Within CHGNet 0.3.0 (machine-learned potential), ordered Hf0.5Ti0.5O2 in P-4m2 (remark: without LO-TO splitting) is found to have a maximum zone-center phonon frequency (no LO-TO splitting) of 635 1/cm.
antifluorite Li2O (+1.2% biaxial strain in the (001) plane) was studied in PBE (remark: without LO-TO splitting), where its maximum zone-center phonon frequency (no LO-TO splitting) equals 528 1/cm. Experimentally, unstrained Li2O (antifluorite, Fm-3m) has a highest zone-centre phonon of 520 cm⁻¹ (powder, Raman spectroscopy).
C7Sn in Cm was studied in GFN1-xTB (tight binding) (remark: doubtful: it relaxed to a cell whose proportions differ from the given one's by over 8%; without LO-TO splitting), where its maximum zone-center phonon frequency (no LO-TO splitting) equals 1386 1/cm.
Within PET-OMat-S (machine-learned potential), D03 W3Ta (remark: without LO-TO splitting) is found to have a maximum zone-center phonon frequency (no LO-TO splitting) of 195 1/cm.
Within CHGNet 0.3.0 (machine-learned potential), MnS in P63/mmc (remark: not the ground state; without LO-TO splitting) is found to have a maximum zone-center phonon frequency (no LO-TO splitting) of 179 1/cm. As measured, MnS (rock salt, Fm-3m) has a highest zone-centre phonon of 185 cm⁻¹ (infrared reflectance).
CsNaTe in P4/nmm was studied in PBE (remark: without LO-TO splitting), where its maximum zone-center phonon frequency (no LO-TO splitting) equals 181 1/cm.
CoRhRuTa in Pmmm was studied in PBEsol (remark: without LO-TO splitting), where its maximum zone-center phonon frequency (no LO-TO splitting) equals 232 1/cm.
Within PET-OMAD-S+D3(BJ) (machine-learned potential), Bi6Te5Se in P3m1 (remark: without LO-TO splitting) is found to have a maximum zone-center phonon frequency (no LO-TO splitting) of 153 1/cm.
Pb2CdMgO4 in Pm (+3.6% shear strain between [001] and [010]) was studied in PBE (remark: without LO-TO splitting), where its maximum zone-center phonon frequency (no LO-TO splitting) equals 559 1/cm.
Au5HCl4 in I4/mmm was studied in LDA (remark: doubtful: it relaxed to a cell whose proportions differ from the given one's by over 8%; without LO-TO splitting), where its maximum zone-center phonon frequency (no LO-TO splitting) equals 281 1/cm.
Within PET-MAD-S 1.6 (machine-learned potential), HfZrGeN in R3m (remark: without LO-TO splitting) is found to have a maximum zone-center phonon frequency (no LO-TO splitting) of 518 1/cm.
Within PBEsol, ordered In0.75Ga0.25 in Cmmm (at 2 GPa) (remark: without LO-TO splitting) is found to have a maximum zone-center phonon frequency (no LO-TO splitting) of 137 1/cm.